orthorhombic ThAsPo<sub>2</sub> in Cmcm by r²SCAN+rVV10, from the optical spectrum -> ħω_p (Drude) 6.12 eV
tetragonal Sr<sub>2</sub>AlHO<sub>3</sub> in I4mm by r²SCAN -> total magnetic moment per atom 0.00 μ_B/atom
rhombohedral PdAlO<sub>2</sub> in R-3m by r²SCAN -> total magnetic moment per atom 0.00 μ_B/atom
HgPdCl6 in P-31c by r²SCAN+rVV10 -> total magnetic moment per atom 0.00 μ_B/atom
tetragonal LiCu<sub>2</sub>P<sub>2</sub> in I4/mmm by r²SCAN -> mean atomic volume 14.1 Å3/atom [measured: volume = 14.43 Å³/atom (diffraction)]
NdInS2 in Fd-3m by PBEsol, harmonic -> softest optical mode frequency at q = 0 in GGA-PBEsol (negative if unstable) 20 cm-1, GGA-PBEsol frequency of the top Gamma-point phonon excluding the LO shift 246 cm-1, PBEsol-calculated frequency of the lowest-lying cell-doubling phonon (negative for an unstable mode) 23 cm-1, largest imaginary phonon frequency from PBEsol (shown as negative, 0 if none) 0 cm-1, maximum phonon frequency (PBEsol) 259 cm-1, mean vibrational frequency calculated with the PBEsol functional 132 cm-1
triclinic MgMnBr<sub>5</sub> in P1 by r²SCAN+rVV10 -> mass per unit volume 4.11 g/cm3, energy above the convex hull of competing phases 66 meV per atom, cohesive energy of the solid 3.02 eV atom⁻¹
NaAgO in I4/mmm, temperature: 300 by Boltzmann equation in PET-MAD, on a structure that the potential relaxed and DFT didn't -> coherence (tunnelling) conductivity normalised to total κ<sub>L</sub> at 300 K (BTE, MLIP force constants) 4 %, Γ<sub>4ph</sub>/Γ<sub>total</sub> of heat-carrying modes (300 K, BTE, ML potential) 11 %, MFP below which phonons contribute 50% of κ<sub>lat</sub> at 300 K (ML potential, BTE) 37.6 nm
orthorhombic NaMg<sub>2</sub>Se<sub>2</sub>Cl in Cmc2<sub>1</sub> by r²SCAN -> static ε<sub>r</sub> 6.2
monoclinic Li<sub>2</sub>SbO(BO<sub>3</sub>) in Cc by r²SCAN -> mass per unit volume 3.13 g/cm3, energy above the convex hull of competing phases 39 meV per atom, cohesive energy of the solid 5.02 eV atom⁻¹
triclinic CaGa<sub>2</sub>Ge<sub>2</sub>O<sub>8</sub> in P-1 by r²SCAN -> mean atomic volume 12.6 Å3/atom
BaIn2Sb2 in P-6m2 by HSE06 with spin-orbit coupling -> bandgap calculated using HSE06 with SOC 0.09 eV, E<sub>inv</sub> (HSE06, negative for inverted bands) -0.16 eV
rhombohedral SnS (tin(II) sulfide) in R3 by r²SCAN -> E<sub>form</sub> -0.45 eV atom⁻¹ [measured: SnS (Pnma): formation enthalpy = -100 kJ/mol (298 K)]
tetragonal Lu<sub>2</sub>Au<sub>2</sub>Sn in P4/mbm by r²SCAN -> mean atomic volume 22.3 Å3/atom
monoclinic Cs<sub>2</sub>BrCl<sub>5</sub> in P2<sub>1</sub>/m by r²SCAN+rVV10 -> mass per unit volume 3.25 g/cm3, energy above the convex hull of competing phases 6 meV per atom, cohesive energy of the solid 2.53 eV atom⁻¹
trigonal Ag<sub>4</sub>PbSI<sub>4</sub> in P3m1 by r²SCAN -> mean atomic volume 33.2 Å3/atom